[HISS] Ti2BiAs3 [Fmm2]: electronic density of states near the Fermi level (within about 0.4 eV) = 0.165 states/eV per atom
[PET-OMat-S (machine-learned potential)] SnSr2Se3 [P-3m1]: lowest Γ-point phonon frequency excluding acoustic modes (imaginary reported as negative) = 39.80 cm^-1
[Stillinger-Weber (force field)] Cd3Hg2Zn2Te7 [R3m] (remark: without LO-TO splitting): highest Γ-point phonon frequency = 264 cm^-1
[r2SCAN+rVV10] Ga2CoNb [P4/mmm], -2% strain applied along the [100] axis: total magnetic moment per atom = 0.15 Bohr magnetons per atom
[r2SCAN+rVV10] In6NP4As [R3], (0001) biaxial strain, ε = -2% (remark: doubtful: the gap is so narrow that the bands may be crossed or inverted): calculated lowest direct band-gap energy E_dir = 0.084 eV
[PET-OMAD-S (machine-learned potential)] B2NP [P-4m2] (remark: without LO-TO splitting): highest Γ-point phonon frequency = 910 cm^-1
[DFT-PBEsol] SnSi9 [Imm2]: polycrystalline shear modulus in the Voigt-Reuss-Hill approximation = 55.11 GPa, modulus of elasticity (Hill average) = 136.2 GPa, Voigt-Reuss-Hill Poisson ratio ν_VRH = 0.235, empirically predicted hardness HV = 8.322 GPa, polycrystalline longitudinal elastic wave velocity vl = 7.406 km/s, speed of sound (shear waves, polycrystal) = 4.356 km/s
[DFT (LDA)] HgPb4Se2Te3 [R3m]: lowest Γ-point phonon frequency excluding acoustic modes (imaginary reported as negative) = 30.98 cm^-1
[DFT-r2SCAN] Zn2Si [Fm-3m] (remark: doubtful): electronic density of states near the Fermi level (within about 0.4 eV) = 0.226 states/eV per atom
[DFT-r2SCAN] MoVN [P31m], at the lattice parameters of TiMoN (remark: doubtful): ρ(300 K) = 97.9 uOhm cm
[DFT (LDA)] AlRh [P4/mmm]: formation energy per atom = -1.12 eV/atom; vs expt.: AlRh (Pm-3m): formation enthalpy = -212.7 kJ/mol (powder, direct synthesis calorimetry)
[DFT-r2SCAN] RhNbGe [F-43m]: electron effective mass m* = 0.22 m_e
[RPA@r2SCAN] ZrNbC [P3m1]: formation energy per atom = -0.59 eV/atom
[DFT-r2SCAN] Zn3Cu2O5 [R3m]: electronic density of states near the Fermi level (within about 0.2 eV) = 0.539 states/eV per atom
[r2SCAN+SOC] Ni2Nb3Ta [Amm2]: calculated band gap = 0.00 eV
[rigid-ion Morse (force field)] ZnMg3O4 [Pmm2]: cell volume per atom = 11.2 Å³ per atom